Calculated properties

Formula & Symmetry & System & lab value & Method & Result \\
\hline
La$_2$IrSn$_4$ & Amm2, #38 & +3% equibiaxial strain in (010) & - & PBEsol & lattice constant a 4.696 Å; lattice constant b 4.474 Å; lattice constant c 17.95 Å; density 8.320 g/cm³; mean distance to the nearest neighbour 2.878 Å; shortest distance from Sn to its first shell of neighbours 2.579 Å \\
paraelectric lithium niobate & R$\bar{3}$c, #167 & +1.5% equibiaxial strain in (0001) & unstrained LiNbO3 (R-3c): a = 5.138, c = 13.499 Å (diffraction); unstrained LiNbO3 (trigonal 3m, R3c): density 4.64 g/cm³ (single crystal) & PBE & lattice constant a 5.300 Å; lattice constant c 13.64 Å; density 4.439 g/cm³; mean distance to the nearest neighbour 2.009 Å; shortest distance from Li to its first shell of neighbours 2.042 Å; longest distance from Li to its first shell of neighbours 2.042 Å \\
In4GaSb5 & Imm2 & - & - & PBEsol & lattice constant a 4.567 Å; lattice constant b 22.77 Å; lattice constant c 6.421 Å; density 5.659 g/cm³; mean distance to the nearest neighbour 2.755 Å; shortest distance from Ga to its first shell of neighbours 2.656 Å \\
NiGa$_2$Se$_4$ & I$\bar{4}$2m, #121 & - & - & PBE & lattice constant a 5.454 Å; lattice constant c 11.47 Å; density 5.005 g/cm³; mean distance to the nearest neighbour 2.400 Å; shortest distance from Se to its first shell of neighbours 2.374 Å; longest distance from Se to its first shell of neighbours 2.465 Å \\
Ga$_5$AlN$_5$P & P3m1, #156 & - & - & PBEsol & lattice constant a 3.260 Å; lattice constant c 16.22 Å; density 5.304 g/cm³; mean distance to the nearest neighbour 1.970 Å; shortest distance from Al to its first shell of neighbours 1.897 Å; longest distance from Al to its first shell of neighbours 1.960 Å \\
Hf2Ti2AlN3 & P-3m1 & -0.75% biaxial strain in the (0001) plane & - & PBEsol & lattice constant a 3.050 Å; lattice constant c 24.11 Å; density 8.920 g/cm³; mean distance to the nearest neighbour 2.232 Å; shortest distance from N to its first shell of neighbours 2.073 Å; longest distance from N to its first shell of neighbours 2.238 Å \\
NiPd$_3$Ge$_4$ & Pm, #6 & +1.2% equibiaxial strain in (001) & - & PBEsol & lattice constant a 5.687 Å; lattice constant b 3.586 Å; lattice constant c 6.014 Å; density 9.049 g/cm³; mean distance to the nearest neighbour 2.444 Å; shortest distance from Pd to its first shell of neighbours 2.425 Å \\
CrTaS$_4$ & P$\bar{6}$m2, #187 & under 1 GPa pressure & - & rev-vdW-DF2 & lattice constant a 3.182 Å; lattice constant c 11.87 Å; density 5.764 g/cm³; mean distance to the nearest neighbour 2.385 Å; shortest distance from Cr to its first shell of neighbours 2.325 Å; longest distance from Cr to its first shell of neighbours 2.325 Å \\